First-principles data

Task: estimate the r2SCAN result for CsLiPt4Al8 [R-3m].
Answer: E_form -0.8 eV/atom

Task: estimate the r2SCAN result for Fe12CN2(10-13) [P312, no. 149].
Answer: surface energy σ 2.1 J/m^2

Q: What does r2SCANh give for Cu4Mg8Al3SiSe16 [P1]?
A: The calculated band gap is 1.5 eV.

Task: estimate the r2SCAN+rVV10 result for the (0001) surface of CsY3Te4 [R-3m].
Answer: WF 1.8 eV

Task: estimate the r2SCAN result for cubic KTaO3 (temperature: 300).
Answer: κL along the highest-κ direction at 300 K (r2SCAN, BTE) 9.43 W/mK, average LTC at 300 K excluding isotope scattering, from r2SCAN Boltzmann transport calculations 9.48 W/mK, r2SCAN BTE 4ph share of heat-carrying phonon scattering at T = 300 K 27.0 %, phonon mean free path at 50% cumulative lattice thermal conductivity at 300 K (BTE, r2SCAN) 5.7 nm, BTE-calculated LTC along the a axis at 300 K using r2SCAN 9.43 W/mK and phonon thermal conductivity along b at 300 K from r²SCAN Boltzmann transport calculations 9.43 W/mK
In experiments on it, the thermal conductivity is 13.4 W/(m K) (300 K, 3-omega).

Q: What does r2SCAN give for Li7BiSe2 [P63/mmc, no. 194]?
A: The shear modulus G is 25 GPa and the Young's modulus of elasticity is 60 GPa.

Task: estimate the HSE06 result for Bi2MgO6 [I4/m].
Answer: calculated lowest direct bandgap 2.20 eV
In experiments on Bi2MgO6 (P42/mnm), the optical gap is 1.61 eV (diffuse reflectance).

Q: What does G₀W₀@r2SCAN, before the exciton give for Hf2ZrGeO8 [I-42m]?
A: The calculated G0W0 band gap without excitonic effects is 6.50 eV.

Q: What does r2SCAN give for Ti2Co2SnSb(001) [P-4m2, no. 115] (slab: large)?
A: The energy of hydrogen adsorption with the regularized-restored SCAN (r²SCAN) functional is -0.60 eV, the r2SCAN Ead(CH3) is 0.07 eV and the E_ads(H) − E_ads(CH3) (r²SCAN) is -0.68 eV.

Q: What does HSE06 with spin-orbit coupling give for Cu2ZnSiSe4 [P-42m, no. 111]?
A: The Eg,dir − Eg (HSE06+SOC) is 0.29 eV and the decrease in the HSE06 bandgap on including SOC is 0.08 eV.

Q: What does r2SCAN give for SnNb2O4 [Pmma, no. 51]?
A: The E_form is -2.2 eV/atom.

Q: What does r2SCAN+U+rVV10 give for cubic perovskite LaCuO3(310)?
A: The surface energy σ is 1.7 J/m^2.